First-principles data

## orthorhombic AgLiS (Cmme)
DFT (PBEsol) results
volume: 18.5 Å³/atom

## γ-TaNO
DFT (r2SCAN) results
volume: 13.5 Å³/atom
expt.: volume = 13.51 Å³/atom (diffraction)

## tetragonal Mo$_5$W$_3$ (P4/mmm)
MACE-MPA-0 (machine-learned potential) results
volume: 15.8 Å³/atom

## hexagonal ZrHfB$_4$ (P6/mmm)
DFT-LDA results
volume: 9.7 Å³/atom

## monoclinic Ca$_4$Mg$_2$SbAsBi$_2$ (Cm)
DFT (r2SCAN) results
volume: 29.2 Å³/atom

## monoclinic InAg$_5$O$_4$ (P2/m)
DFT (PBEsol) results
volume: 13.6 Å³/atom

## monoclinic Ga$_2$Sc (P2$_1$/m)
DFT (r2SCAN) results
volume: 18.3 Å³/atom
expt.: Ga2Sc (Imma): volume = 18.06 Å³/atom (diffraction)

## monoclinic NiSi (C2/m)
DFT (r2SCAN) results
volume: 12.4 Å³/atom
expt.: NiSi (Pnma): volume = 12.15 Å³/atom (diffraction)

## orthorhombic AlGaPSb (P222$_1$)
PBEsol+D3(BJ)+SOC results
volume: 23.6 Å³/atom

## YRh2B2C (I4/mmm)
PET-OMat-S (machine-learned potential) results
volume: 12.4 Å³/atom

## orthorhombic Ag$_2$BaSiSe$_2$S$_2$ (Fmm2)
MS1 results
volume: 25.1 Å³/atom

## monoclinic Pt$_4$Si$_3$Ge (Pm), under uniaxial strain of -3% in the [001] direction
r²SCAN+rVV10 results
volume: 15.1 Å³/atom

## tetragonal PdPt$_6$Ti (P4/mmm), P = 10 GPa
DFT (r2SCAN) results
volume: 14.6 Å³/atom

## orthorhombic PtK$_2$S$_2$ (Immm), +3% isotropic strain within the (010) plane
PET-OMat-S (machine-learned potential) results
volume: 26.0 Å³/atom
expt.: unstrained PtK2S2 (Immm): volume = 23.82 Å³/atom (diffraction)

## Nb4Rh4Bi3Sb (P-43m)
SOGGA results
remark: doubtful
volume: 19.9 Å³/atom

## hexagonal Ti$_2$Se (P6$_3$/mmc)
DFT (PBEsol) results
volume: 16.9 Å³/atom
expt.: Ti2Se (Pnnm): volume = 16.46 Å³/atom (diffraction)

## monoclinic ZnCd$_2$PbSe$_4$ (Pm), -2.4% isotropic strain within the (001) plane
SevenNet-0 (machine-learned potential) results
volume: 29.5 Å³/atom

## orthorhombic PbSnIn$_2$ (F222)
HISS results
volume: 27.8 Å³/atom

## CuPdZnGa (F-43m)
DFT (r2SCAN) results
volume: 13.6 Å³/atom

## cubic TaBaO$_3$ (Pm$\bar{3}$m)
PET-OMAD-S (machine-learned potential) results
volume: 13.5 Å³/atom

## cubic Li$_3$SbS$_4$ (P$\bar{4}$3m), +0.5% isotropic strain within the (001) plane
r²SCAN+SOC results
volume: 21.7 Å³/atom

## hexagonal ScTe (P$\bar{6}$m2)
DFT-LDA results
volume: 23.7 Å³/atom
expt.: ScTe (P63/mmc): volume = 24.71 Å³/atom (293 K, diffraction)

## cubic Mg$_4$Te$_3$O (P$\bar{4}$3m)
DFT (r2SCAN) results
volume: 26.3 Å³/atom

## VRh3 (Pm-3m), +0.75% uniaxial strain along [111]
DFT (PBEsol) results
volume: 13.3 Å³/atom
expt.: unstrained VRh3 (Pm-3m): volume = 13.66 Å³/atom (diffraction)